Calculated properties

- monoclinic Al6NbTi [C2/m, monoclinic]: MACE-MPA-0 (machine-learned potential) shear modulus (Hill average) 99.16 GPa, Young's modulus (Hill average) 241.2 GPa
- La3Sc [Imm2], +2.4% uniaxial strain along [010]: DFT-r2SCAN mean Fermi velocity 1.858 10⁵ m/s, energy relative to the unstrained cell 2.469 meV/atom, uniaxial stress, positive in tension 1.052 GPa
- 4H-silicon, (11-20)-plane biaxial strain: +1%: GFN1-xTB (tight binding) volume 22 Å³ per atom; vs experimental value: unstrained Si (Fd-3m): volume 20.02 Å³/atom (300 K, diffraction)
- K4PbCTe [R3m]: PET-OMat-S+D3(BJ) (machine-learned potential) volume 40 Å³ per atom
- monoclinic InCu2ScO4 [C2/m, monoclinic], under uniaxial strain of -0.75% in the [001] direction: GLLB-SC electron effective mass 0.52 electron masses
- orthorhombic Zn7SSe6 [Imm2, orthorhombic], under uniaxial strain of +1.2% in the [100] direction: Stillinger-Weber (force field) energy relative to the unstrained cell 0.750 meV/atom, uniaxial stress, positive in tension 0.916 GPa
- wurtzite cadmium sulphide: HSE06@PBE calculated band gap 2.1 eV; vs experimental value: band gap 2.42 eV (hexagonal)
- rhombohedral Al2In3PSb4 [R3m, rhombohedral]: MACE-MPA-0 (machine-learned potential) volume 31 Å³ per atom
- rhombohedral Zn3Mg5O8 [R3m, rhombohedral], (0001) biaxial strain, ε∥ = +1%, ε⊥ = 0: SevenNet-0 (machine-learned potential) energy relative to the unstrained cell 2.279 meV/atom, mean in-plane stress, positive in tension 3.625 GPa
- hexagonal Li6CSe [P-6m2, hexagonal], under 12 GPa pressure: DFT-PBEsol (remark: doubtful) lattice constant c 6.771 Å
- rhombohedral Zn3CdSSe3 [R3m, rhombohedral]: SevenNet-l3i5 (machine-learned potential) volume 24 Å³ per atom
- CuNiSe2 [P3m1]: PET-OMat-S (machine-learned potential) (remark: without LO-TO splitting) highest zone-center phonon 244 cm⁻¹
- SrZnSn2O6 [R3]: DFT-PBEsol shear modulus (Hill average) 44.16 GPa, Young's modulus (Hill average) 118.2 GPa, elastic constant C11 247.4 GPa, elastic constant C12 124.5 GPa, elastic constant C13 68.06 GPa
- monoclinic ScGa5N6 [Cm, monoclinic]: DFT-PBE calculated smallest direct gap 2.218 eV
- tetragonal Ni6GeSi [P4/mmm, tetragonal], (001)-plane biaxial strain: -1%: DFT-PBE (remark: doubtful: the average over energy may be far from the value at the Fermi level itself, and can even change the other way) density of states within about 0.2 eV of the Fermi level 0.463 states/eV per atom
- hexagonal indium(III) sulfide (In2S3) [P61, hexagonal]: DFT-PBEsol volume 26 Å³ per atom; vs experimental value: In2S3 (R-3c): volume 21.83 Å³/atom (diffraction)